DFT results

At the HSEsol level, Lu substituting for Y in Y2ScGa9 (P4/mmm) (1 in 4) shows a near-Fermi-level density of states (DOS, window half-width ≈ 0.4 eV) of 0.314 states/eV per atom.

At the PET-MAD-S 1.6 (machine-learned potential) level, selenium-site tellurium (TeSe) (site 3 of 4) in trigonal Mo₃ReS₄Se₄ (No. 156) (site fraction 1/12) (remark: doubtful: it includes the strain energy of another functional's geometry) shows an energy of substitution of 0.82 eV.

At the PET-OMat-S (machine-learned potential) level, rock-salt LaSe (Fm-3m) shows a cell volume per atom of 28.4 Å³ per atom. In the lab, LaSe (Fm-3m) shows a volume of 27.65 Å³/atom (diffraction).

According to WC, the (100) facet of monoclinic Au₂Ag₃Zn₆ (No. 12) (thickness t = 12.5 Å) has a near-Fermi-level density of states (DOS, window half-width ≈ 0.2 eV) of 0.281 states/eV per atom.

At the r²SCAN level, a neutral Mn-on-Al antisite in MnAu2Al (P4/mmm) (32-atom cell) (remark: not the ground state) shows a near-Fermi-level density of states (DOS, window half-width ≈ 0.4 eV) of 0.384 states/eV per atom, a spin polarization P close to the Fermi level of -24.87 %, a cell spin magnetic moment of 38.18 μB and a largest on-site spin moment of 4.277 μB.

At the BLYP level, a (110) film of RhPdZnGa (about 8 Å thick, with cadmium in place of the outermost gallium) (remark: doubtful) shows a near-Fermi-level density of states (DOS, window half-width ≈ 0.2 eV) of 0.442 states/eV per atom.

According to r²SCAN, the (110) facet of tetragonal Pd₄NiIn₅ (No. 123) (thickness t = 4.5 Å) has a work function Φ of 4.49 eV.

According to HSE06, tetragonal MgScZr (No. 107) (remark: doubtful: it includes the strain energy of another functional's geometry) has a ΔE_f of -0.06 eV per atom.

According to r²SCAN, a neutral silicon monovacancy (VSi) in tetragonal Y₂Pt₅Si₂ (No. 123) (36 atoms/cell) has a near-Fermi-level density of states (DOS, window half-width ≈ 0.4 eV) of 0.363 states/eV per atom.

According to r²SCAN+D3(BJ), titanium-site molybdenum (MoTi) (site 1 of 5) in tetragonal Ti₅Ga₁₁ (No. 99) (dopant: Mo, 20%) has a near-Fermi-level density of states (DOS, window half-width ≈ 0.4 eV) of 0.408 states/eV per atom, a spin polarization P close to the Fermi level of 6.64 %, a cell spin magnetic moment of 0.887 μB and a largest on-site spin moment of 0.902 μB.

At the GGA-PBEsol level, a neutral Zr-on-Ag antisite in ScZrIrAg (F-43m) (32-atom cell) shows a near-Fermi-level density of states (DOS, window half-width ≈ 0.4 eV) of 0.789 states/eV per atom.

At the OFR2 level, Ni substituting for W in tetragonal WO3 (P4/ncc) (25% Ni) shows a cell spin magnetic moment of 2 μB and a largest on-site spin moment of 0.873 μB.

According to r²SCAN, MnP-type RhSb has a cell volume per atom of 18.6 Å³ per atom. In the lab, RhSb (Pnma) shows a volume of 18.26 Å³/atom (diffraction).

At the HSE06 level, the (100) facet of monoclinic CoCu₄Al₅ (No. 12) (thickness t = 10.0 Å) shows a calculated band gap of 0.00 eV.

According to r²SCAN+D3(BJ), Hf substituting for V in VCl2I (Amm2) (1 in 8) has a spin polarization P close to the Fermi level of 99.40 %, a cell spin magnetic moment of 15 μB and a largest on-site spin moment of 2.179 μB.

According to GGA-PBEsol, the (100) surface of EuNiGe3 (I4mm) (6.4 Å film) has a near-Fermi-level density of states (DOS, window half-width ≈ 0.2 eV) of 1.069 states/eV per atom, a spin polarization P close to the Fermi level of 56.76 % and a largest on-site spin moment of 6.757 μB.